| compound | symmetry | method | result | lab value |
|---|---|---|---|---|
| Pu2Br3F2 | C2/m | r2SCAN+rVV10 | on-site magnetic moment m_Pu 4.78 μB | - |
| LiMn2TiO6 | P1 | r2SCAN+U | on-site magnetic moment m_Ti 0.05 μB | - |
| Y4AuN3 | P6_3/mmc | r2SCAN | on-site magnetic moment m_Au 0.10 μB | - |
| FeCo3Pt4 | Pmma | r2SCAN | on-site magnetic moment m_Fe 3.35 μB | - |
| PuVO5 | C2/c | r2SCAN | on-site magnetic moment m_Pu 2.68 μB; on-site magnetic moment m_V 0.03 μB | - |
| K2Cu2NpS4 | C2/m | r2SCAN | on-site magnetic moment m_Cu -0.05 μB; on-site magnetic moment m_Np 3.00 μB | - |
| Ce2Ni2Sn | Immm | r2SCAN | on-site magnetic moment m_Ce 0.94 μB; on-site magnetic moment m_Ni -0.16 μB | - |
| Ni3AgN | Pm-3m | r2SCAN | on-site magnetic moment m_Ni 0.37 μB; on-site magnetic moment m_N 0.12 μB | - |
| CoNi2Pt3 | Cmmm | r2SCAN | on-site magnetic moment m_Co 2.22 μB | - |
| Pd3Pt2Au | P4/mmm | r2SCAN | on-site magnetic moment m_Pt 0.29 μB | - |
| MgUF6 | Fm-3m | r2SCAN+U | on-site magnetic moment m_U 1.67 μB | - |
| InPuOS2 | P4/nmm | r2SCAN | on-site magnetic moment m_Pu 4.10 μB; on-site magnetic moment m_O -0.05 μB | - |
| Na3Ti2VTe6 | C2/m | r2SCAN+rVV10 | on-site magnetic moment m_Ti 0.68 μB; on-site magnetic moment m_V 2.44 μB | - |
| C10H12CdCl2CuN4O7 | P-1 | r2SCAN+rVV10 | on-site magnetic moment m_Cu 0.67 μB | - |
| CoPd5As | P4/mmm | r2SCAN | on-site magnetic moment m_Co 2.46 μB | - |
| Na3CeZr2Te6 | C2/m | r2SCAN+rVV10 | on-site magnetic moment m_Ce 1.11 μB; on-site magnetic moment m_Zr 0.52 μB | - |
| CuCr2Te4 | Fd-3m | r2SCAN+rVV10 | on-site magnetic moment m_Cu -0.10 μB; on-site magnetic moment m_Cr 3.07 μB; on-site magnetic moment m_Te -0.15 μB | ordered moment 3.1118 μB (spinel, for Cr, 4.2 K, B site) |
| C13H12ClCuN9S | Cmc21 | r2SCAN+rVV10 | on-site magnetic moment m_Cu 0.69 μB | - |
| Ca2NpVO6 | P2_1/c | r2SCAN | on-site magnetic moment m_Np 1.98 μB; on-site magnetic moment m_V 1.38 μB | - |
| Ba2CrNpO6 | Fm-3m | r2SCAN+U | on-site magnetic moment m_Cr 2.45 μB; on-site magnetic moment m_Np -1.76 μB | - |
| BaMg2Zn | R3m | r2SCAN | on-site magnetic moment m_Ba 0.07 μB; on-site magnetic moment m_Zn -0.04 μB | - |
| Hf4Fe3Ni | Pmmm | r2SCAN | on-site magnetic moment m_Ni 0.47 μB | - |
| KTcF6 | P312 | r2SCAN | on-site magnetic moment m_Tc 1.10 μB; on-site magnetic moment m_F 0.05 μB | - |
| W2Fe3Pt4 | C2/m | r2SCAN | on-site magnetic moment m_W -0.60 μB | - |
| LuFe2Si2 | I4/mmm | r2SCAN | on-site magnetic moment m_Fe 2.55 μB; on-site magnetic moment m_Si -0.05 μB | - |
| Mn2VGe | P4/mmm | r2SCAN | on-site magnetic moment m_Mn 3.45 μB; on-site magnetic moment m_V -1.92 μB; on-site magnetic moment m_Ge -0.05 μB | - |
| CaAgCu2F8 | I-4 | r2SCAN | on-site magnetic moment m_Ag 0.54 μB | - |
| MnCl6F2 | C2/m | r2SCAN+rVV10 | on-site magnetic moment m_Mn 3.18 μB; on-site magnetic moment m_F 0.05 μB | - |
| NiRu2Pt2 | I4/mmm | r2SCAN | on-site magnetic moment m_Ni 0.95 μB; on-site magnetic moment m_Ru 0.04 μB; on-site magnetic moment m_Pt 0.18 μB | - |
| TaMnRuRh | F-43m | r2SCAN | on-site magnetic moment m_Mn 3.97 μB; on-site magnetic moment m_Ru 0.47 μB; on-site magnetic moment m_Rh 0.46 μB | - |
| C15 GdNi2 | - | r2SCAN | on-site magnetic moment m_Gd 7.13 μB; on-site magnetic moment m_Ni -0.19 μB | ordered moment 0.2 μB (for Ni, antiparallel to Gd, in 1.4 T, at 25 K, by x-ray magnetic circular dichroism) |
| Rb3PaNp3S8 | R-3m | r2SCAN+rVV10 | on-site magnetic moment m_Pa 0.97 μB; on-site magnetic moment m_Np 3.64 μB | - |